According to MACE-MPA-0 (machine-learned potential), Ni2Cu3Al3 (space group P4mm, No. 99) has a formation energy of -0.22 eV atom⁻¹.
According to GGA-PBEsol, Fe4Co3Pd (space group Im-3m, No. 229) has a formation energy of 0.08 eV atom⁻¹.
According to PET-OMat-S (machine-learned potential), TiSiC2 (space group P3m1, No. 156) has a formation energy of -0.16 eV atom⁻¹.
According to SevenNet-l3i5 (machine-learned potential), CrMnS2 (space group P4/mmm) has a formation energy of -0.48 eV atom⁻¹.
According to GGA-PBEsol, GaBi (space group R-3m, No. 166) has a formation energy of 0.15 eV atom⁻¹.
At the SevenNet-l3i5 (machine-learned potential) level, CdTiO3 (space group R32, No. 155) shows a formation energy of -2.19 eV atom⁻¹. Measurements on CdTiO3 (R-3) find a formation enthalpy of -1231 kJ/mol (298 K, Barin's thermochemical tables).
At the LAK level, LaSn2NbO6 (space group P4/mmm, No. 123) (remark: doubtful: it includes the strain energy of another functional's geometry) shows a formation energy of -1.94 eV atom⁻¹.
At the r²SCAN level, LiVOS (space group P3m1, No. 156) (remark: doubtful: it includes the strain energy of another functional's geometry) shows a formation energy of -1.64 eV atom⁻¹.
According to LDA, ordered MoSe1.5Te0.5 (space group P-3m1, No. 164) (remark: doubtful: it includes the strain energy of another functional's geometry) has a formation energy of -0.58 eV atom⁻¹.
According to GGA-PBEsol, Zr2Ni2GeSi3 (space group Pm) has a formation energy of -0.48 eV atom⁻¹.
At the r2SCAN+D3(BJ) level, ordered GaP0.5As0.5 (space group Pm, No. 6) (Pm site ordering, fraction of unlike pairs = 56%) (remark: doubtful: it includes the strain energy of another functional's geometry) shows a formation energy of -0.47 eV atom⁻¹.
At the GGA-PBE level, In2GaP3 (space group P3m1, No. 156) shows a formation energy of -0.26 eV atom⁻¹.
At the AM05 level, Ir3CoAl6 (space group P3m1, No. 156) shows a formation energy of -0.64 eV atom⁻¹.
At the LDA level, InSb (space group P6_3/mmc, No. 194) (remark: doubtful: it includes the strain energy of another functional's geometry) shows a formation energy of 0.04 eV atom⁻¹. When InSb (cubic, F-43m) is measured, the formation enthalpy is -30.5 kJ/mol, or -0.158 eV/atom (298 K).
At the AM05 level, Al3As2Sb (space group I-4m2, No. 119) shows a formation energy of -0.26 eV atom⁻¹.
According to PET-MAD-S 1.6 (machine-learned potential), δ1-MoN has a formation energy of -0.44 eV atom⁻¹. When MoN (phase not stated) is measured, the formation enthalpy is -70 kJ/mol.